formula	space group	system	theory	remark	result	measured
PbSnSe2	R-3m	+1.2% uniaxial strain along [11-20]	DFT-r2SCAN	-	c 21.04 Å; mass density 7.045 g/cm3; average nearest-neighbor distance 3.032 Å; shortest bond length from Sn to its first coordination sphere 3.016 Å; maximum distance from Sn to its first-shell neighbors 3.027 Å; avg. transverse strain εT -0.370 %	-
Sc4AlGaN6	P4/nmm, tetragonal	-1.5% biaxial strain parallel to (100)	DFT-PBEsol	-	c 25.74 Å; mass density 4.839 g/cm3; average nearest-neighbor distance 2.093 Å; shortest bond length from Sc to its first coordination sphere 2.084 Å; maximum distance from Sc to its first-shell neighbors 2.269 Å; strain perpendicular to the (100) plane 0.752 %	-
ordered Ge1.5Si1.5N4	P-6, hexagonal	+2.4% biaxial strain parallel to (11-20)	DFT-PBE	-	c 3.099 Å; mass density 4.071 g/cm3; average nearest-neighbor distance 1.795 Å; shortest bond length from Ge to its first coordination sphere 1.859 Å; maximum distance from Ge to its first-shell neighbors 1.897 Å; strain perpendicular to the (11-20) plane -1.871 %	-
GaAlO3	R3c, rhombohedral	+0.75% biaxial strain parallel to (10-10)	DFT-PBEsol	-	c 13.30 Å; mass density 5.221 g/cm3; average nearest-neighbor distance 1.889 Å; shortest bond length from Al to its first coordination sphere 1.879 Å; maximum distance from Al to its first-shell neighbors 1.983 Å; strain perpendicular to the (10-10) plane -0.506 %	-
Rb4GaVF12	P-3m1	-3% uniaxial strain along [0001]	DFT-PBEsol	doubtful	c 9.880 Å	-
CaAuAs	P63/mmc	+2% biaxial strain in the (10-10) plane	DFT-PBEsol	-	c 8.016 Å; mass density 7.707 g/cm3; average nearest-neighbor distance 2.751 Å; shortest bond length from Au to its first coordination sphere 2.535 Å; maximum distance from Au to its first-shell neighbors 2.545 Å; strain perpendicular to the (10-10) plane -1.320 %	unstrained CaAuAs (hexagonal, P63/mmc): a = 4.378, c = 7.939 Å (powder XRD)
rutile (TiO2)	-	[100] axis strained uniaxially by +1%	DFT-PBEsol	-	c 2.939 Å; mass density 4.261 g/cm3; average nearest-neighbor distance 1.944 Å; shortest bond length from Ti to its first coordination sphere 1.944 Å; maximum distance from Ti to its first-shell neighbors 1.982 Å; avg. transverse strain εT -0.385 %	unstrained TiO2 (rutile type, P42/mnm): a = 4.6, c = 2.94 Å; unstrained TiO2 (rutile, P42/mnm): density = 4.25 g/cm³ (synthetic)
Pb2Sn2TeSSe2	P4/mmm, tetragonal	-0.75% biaxial strain parallel to (100)	DFT-r2SCAN	-	c 36.59 Å; mass density 6.969 g/cm3; average nearest-neighbor distance 3.000 Å; shortest bond length from Pb to its first coordination sphere 2.882 Å; maximum distance from Pb to its first-shell neighbors 3.198 Å; strain perpendicular to the (100) plane 0.537 %	-
WC-type NbN	P-6m2	+1.2% biaxial strain in the (10-10) plane	DFT-PBEsol	-	c 2.890 Å; mass density 8.205 g/cm3; average nearest-neighbor distance 2.221 Å; shortest bond length from Nb to its first coordination sphere 2.221 Å; maximum distance from Nb to its first-shell neighbors 2.234 Å; strain perpendicular to the (10-10) plane -0.734 %	unstrained NbN (WC type, P-6m2): a = 2.95, c = 2.772 Å (N-deficient, NbN0.80-NbN0.90); unstrained NbN (fcc, Fm-3m): density = 8.47 g/cm³
tetragonal perovskite KNbO3	-	[100] axis strained uniaxially by +2%	DFT-PBEsol	-	c 4.032 Å; mass density 4.624 g/cm3; average nearest-neighbor distance 2.106 Å; shortest bond length from K to its first coordination sphere 2.779 Å; maximum distance from K to its first-shell neighbors 2.926 Å; avg. transverse strain εT -0.456 %	unstrained KNbO3 (orthorhombic, Amm2): density = 4.617 g/cm³; unstrained KNbO3 (tetragonal perovskite, P4mm): a = 3.996, c = 4.063 Å (powder neutron diffraction)
AuAlSe2	P3m1, trigonal	-	DFT-PBE	doubtful	c 6.917 Å	-
IrCuAl2	P4/mmm	-1% biaxial strain in the (100) plane	DFT-PBE	-	c 5.971 Å; mass density 9.579 g/cm3; average nearest-neighbor distance 2.587 Å; shortest bond length from Ir to its first coordination sphere 2.607 Å; maximum distance from Ir to its first-shell neighbors 2.607 Å; strain perpendicular to the (100) plane 1.144 %	-
ordered Hf0.75Zr0.25O2	P-4m2, tetragonal	-1.5% biaxial strain parallel to (100)	DFT-PBE	-	c 10.34 Å; mass density 9.341 g/cm3; average nearest-neighbor distance 2.075 Å; shortest bond length from O to its first coordination sphere 2.065 Å; maximum distance from O to its first-shell neighbors 2.096 Å; strain perpendicular to the (100) plane 1.204 %	-
delafossite AgTaN2	R-3m, rhombohedral	-0.5% biaxial strain parallel to (11-20)	DFT-r2SCAN	-	c 18.81 Å; mass density 9.837 g/cm3; average nearest-neighbor distance 2.087 Å; shortest bond length from Ag to its first coordination sphere 2.086 Å; maximum distance from Ag to its first-shell neighbors 2.086 Å; strain perpendicular to the (11-20) plane 0.261 %	unstrained AgTaN2 (R-3m): a = 3.141, c = 18.81 Å (powder)
HfZrCo6B	P4mm	-3.6% biaxial strain in the (100) plane	DFT-PBE	-	c 7.079 Å; mass density 10.13 g/cm3; average nearest-neighbor distance 2.176 Å; shortest bond length from B to its first coordination sphere 1.856 Å; maximum distance from B to its first-shell neighbors 1.980 Å; strain perpendicular to the (100) plane 2.883 %	-
NbMo3N4	P-6m2, hexagonal	+2% biaxial strain parallel to (10-10)	DFT-r2SCAN	-	c 11.66 Å; mass density 8.625 g/cm3; average nearest-neighbor distance 2.174 Å; shortest bond length from N to its first coordination sphere 2.136 Å; maximum distance from N to its first-shell neighbors 2.282 Å; strain perpendicular to the (10-10) plane -1.260 %	-
ordered Ge0.75Sn0.25	P-4m2, tetragonal	+1% biaxial strain parallel to (100)	DFT-PBE	-	c 6.063 Å; mass density 5.126 g/cm3; average nearest-neighbor distance 2.575 Å; shortest bond length from Ge to its first coordination sphere 2.541 Å; maximum distance from Ge to its first-shell neighbors 2.673 Å; strain perpendicular to the (100) plane -0.544 %	-
TaWMo3P5	P3m1, trigonal	-0.8% biaxial strain parallel to (10-10)	DFT-PBEsol	-	c 15.93 Å; mass density 9.381 g/cm3; average nearest-neighbor distance 2.439 Å; shortest bond length from W to its first coordination sphere 2.435 Å; maximum distance from W to its first-shell neighbors 2.446 Å; strain perpendicular to the (10-10) plane 0.691 %	-
Sr2TiRuO6	P4/mmm, tetragonal	+3.6% biaxial strain parallel to (100)	DFT-r2SCAN	-	c 8.149 Å; mass density 5.467 g/cm3; average nearest-neighbor distance 2.136 Å; shortest bond length from Sr to its first coordination sphere 2.785 Å; maximum distance from Sr to its first-shell neighbors 2.896 Å; strain perpendicular to the (100) plane -1.721 %	-
rutile HfO2	-	[100] axis strained uniaxially by -3%	DFT-PBEsol	-	c 3.209 Å; mass density 9.522 g/cm3; average nearest-neighbor distance 2.068 Å; shortest bond length from O to its first coordination sphere 2.068 Å; maximum distance from O to its first-shell neighbors 2.076 Å; avg. transverse strain εT 1.123 %	unstrained HfO2 (phase not stated): density = 10.2 g/cm³
Ta5W2C7	R-3m, rhombohedral	[1-100] axis strained uniaxially by +1%	DFT-r2SCAN	-	c 53.58 Å; mass density 14.70 g/cm3; average nearest-neighbor distance 2.205 Å; shortest bond length from C to its first coordination sphere 2.162 Å; maximum distance from C to its first-shell neighbors 2.254 Å; avg. transverse strain εT -0.275 %	-
Na2PtH4	I4/mmm, tetragonal	-3% biaxial strain parallel to (100)	DFT-PBEsol	-	c 6.447 Å; mass density 4.763 g/cm3; average nearest-neighbor distance 1.871 Å; shortest bond length from Pt to its first coordination sphere 1.648 Å; maximum distance from Pt to its first-shell neighbors 1.648 Å; strain perpendicular to the (100) plane 1.496 %	unstrained Na2PtH4 (I4/mmm): a = 5.27, c = 6.8 Å (diffraction)
AuBiO2	P4mm, tetragonal	-	DFT-PBE	doubtful	c 3.978 Å	-
HfNbO4	P-4m2, tetragonal	[100] axis strained uniaxially by -4.5%	DFT-PBEsol	-	c 5.071 Å; mass density 8.946 g/cm3; average nearest-neighbor distance 2.037 Å; shortest bond length from O to its first coordination sphere 2.008 Å; maximum distance from O to its first-shell neighbors 2.618 Å; avg. transverse strain εT 1.538 %	-
CuBr-IV	P4/nmm	+0.75% biaxial strain in the (001) plane	PBE+D3(BJ)	doubtful: the cell may not be fully relaxed	c 5.742 Å; mass density 5.672 g/cm3; average nearest-neighbor distance 2.509 Å; shortest bond length from Cu to its first coordination sphere 2.509 Å; strain perpendicular to the (001) plane 0.021 %	unstrained CuBr (γ, F-43m): density = 5.132 g/cm³ (289 K, pycnometry)
HfV2H4	I41/a	-1% biaxial strain in the (100) plane	DFT-PBE	-	c 7.753 Å; mass density 8.303 g/cm3; average nearest-neighbor distance 1.824 Å; shortest bond length from Hf to its first coordination sphere 2.023 Å; maximum distance from Hf to its first-shell neighbors 2.041 Å; strain perpendicular to the (100) plane 1.054 %	-
MnCoPt6	P4mm, tetragonal	[100] axis strained uniaxially by +1.5%	DFT-PBEsol	-	c 7.673 Å; mass density 18.56 g/cm3; average nearest-neighbor distance 2.699 Å; shortest bond length from Co to its first coordination sphere 2.677 Å; maximum distance from Co to its first-shell neighbors 2.743 Å; avg. transverse strain εT -0.511 %	-
Co3Pt2Si10	I4/mmm, tetragonal	-1.5% biaxial strain parallel to (100)	DFT-r2SCAN	-	c 28.26 Å; mass density 6.952 g/cm3; average nearest-neighbor distance 2.307 Å; shortest bond length from Co to its first coordination sphere 2.266 Å; maximum distance from Co to its first-shell neighbors 2.329 Å; strain perpendicular to the (100) plane 1.353 %	-
SnSi6C7	R3m	+3% uniaxial strain along [1-100]	DFT-PBEsol	-	c 54.15 Å; mass density 3.887 g/cm3; average nearest-neighbor distance 1.900 Å; shortest bond length from C to its first coordination sphere 1.846 Å; maximum distance from C to its first-shell neighbors 2.054 Å; avg. transverse strain εT -0.451 %	-
BAs	P6_3/mmc, hexagonal	-	rev-vdW-DF2	doubtful	c 7.325 Å	-
Ag6SiMoO8	R3	+1.5% biaxial strain in the (10-10) plane	DFT-PBE	-	c 10.25 Å; mass density 5.859 g/cm3; average nearest-neighbor distance 1.900 Å; shortest bond length from O to its first coordination sphere 1.663 Å; maximum distance from O to its first-shell neighbors 1.808 Å; strain perpendicular to the (10-10) plane -2.222 %	-
PbGePBi	R3m, rhombohedral	-	DFT-PBE	doubtful	c 20.37 Å	-